DFT results

With DFT-r2SCAN, we obtain for FrRhF6 (space group R-3, no. 148) a largest atomic spin magnetic moment of 1.126 μ_B. With DFT-PBEsol, we obtain for NiPt(0 0 1) surface (space group I41/amd, no. 141) (9.5 Å slab) an electronic DOS in a window of about ±0.2 eV centered on the Fermi energy of 1.736 states/eV per atom, a spin polarization near the Fermi level of -43.18 %, a largest atomic spin magnetic moment of 0.778 μ_B and an atomic orbital magnetic moment (most magnetic element) of 0.012 μ_B. With DFT-PBEsol, we obtain for indium sesquioxide(11-20) surface (space group R-3, no. 148) (8.3 Å slab) a conduction band minimum below the vacuum level of 5.68 eV. In experiments on In2O3 (Ia-3), the electron affinity is 4.5 eV. With DFT-PBEsol, we obtain for Ti2Pt2Pd (space group P4/mbm, no. 127) (remark: without LO-TO splitting) a highest Γ-point phonon frequency of 329 cm^-1. With r2SCAN+SOC, we obtain for ScHfZn2(1 1 0) surface (space group P4/mmm, no. 123) (9.2 Å slab) an electronic DOS in a window of about ±0.2 eV centered on the Fermi energy of 0.863 states/eV per atom. With MS-PBEl, we obtain for Hf_Ta in TaRu3Al2 (space group P4/mmm, no. 123) (substituted fraction x = 1/4) an electronic DOS in a window of about ±0.4 eV centered on the Fermi energy of 0.435 states/eV per atom. With MACE-MPA-0 (machine-learned potential), we obtain for W_Sn⁰ (next to 5 S and 1 Se) in WSn3S5Se3 (space group Cm, no. 8) (relative to the pure elements, supercell of 24 atoms) a ΔEf of -0.30 eV. Calculations on Ru_Ir⁰ (site 2 of 2) in Sc4RuIr3 (space group I4/mmm, no. 139) (relative to the pure elements, supercell of 32 atoms) with SG4 (remark: doubtful: it includes the strain energy of another functional's geometry) yield a ΔEf of 0.96 eV. With HISS, we obtain for NaPbIrH6 (space group F-43m, no. 216) (remark: doubtful) an orientationally averaged effective hole mass (harmonic average) of 1.021 mₑ. With GAM, we obtain for Ca4PoTe3 (space group Pm-3m, no. 221) an ε(0) of 16.4. With DFT-r2SCAN, we obtain for Ta2Nb2CN(11-20) surface (space group P3m1, no. 156) (7.8 Å slab) a mean nearest-neighbour (NN) spacing of 2.106 Å, an extent of the slab's atomic coordinates along the surface normal of 6.117 Å and a minimum distance between any two atoms of 2.018 Å. With HISS, we obtain for RhPt2Zn(11-20) surface (space group R-3m, no. 166) (9.6 Å slab) (remark: doubtful: it includes the strain energy of another functional's geometry) a γ_surf of 1.87 J/m2. Calculations on Sc6SiSe3S2(0 1 0) surface (space group C2/m, no. 12) (5.6 Å slab) with DFT-HSE06 yield a computed bandgap of 0.00 eV. With DFT-PBEsol, we obtain for MgCd5Te6(0 1 0) surface (space group Cm, no. 8) (13.7 Å slab) a conduction band minimum below the vacuum level of 3.98 eV. With r2SCAN+SOC, we obtain for a neutral Se vacancy (6-fold site) in a sheet of In3Se4 (28-atom cell, In-rich) a ΔEf of 1.03 eV. Calculations on LaNb2Al4 (space group I4/mmm, no. 139) with r2SCAN+SOC yield a V/N of 19.4 Å³ per atom. Calculations on Ba substituting for Rb in RbCuO2 (space group C2/c) (1 in 8) with DFT-r2SCAN yield a computed widest band gap in the vicinity of the Fermi level of 0.953 eV and a computed HOMO-LUMO gap of 0.083 eV. Calculations on In4PAsSb2 (space group Amm2, no. 38) with DFT-HSE06 yield a V/N of 30.8 Å³ per atom. With DFT (LDA), we obtain for Ni substituting for Fe in LaFeSn3 (space group I4mm) (1 in 5) an electronic DOS in a window of about ±0.4 eV centered on the Fermi energy of 0.571 states/eV per atom. With TASK, we obtain for CsMnCrF6 (space group P312, no. 149) a largest atomic spin magnetic moment of 4.695 μ_B. Calculations on Ti substituting for Sr in rock-salt SrO (space group Fm-3m) (1 in 16) with DFT-PBEsol yield a computed widest band gap in the vicinity of the Fermi level of 2.758 eV and a computed HOMO-LUMO gap of 0.000 eV. In experiments on undoped SrO (Fm-3m), the band gap is 5.7 eV. Calculations on SnSiO4 (space group P63) with DFT-r2SCAN yield a V/N of 19.2 Å³ per atom. Calculations on a neutral C vacancy (site 1 of 2) in Y8C4Bi (space group C2/m) (26-atom cell) with DFT-r2SCAN yield an electronic DOS in a window of about ±0.4 eV centered on the Fermi energy of 0.769 states/eV per atom. With DFT-PBEsol, we obtain for scheelite-type barium tungsten oxide (space group I41/a, no. 88) an E_f of -2.70 eV/atom. When it is measured, the formation enthalpy is -407 kcal/mol, or -2.94 eV/atom (298 K).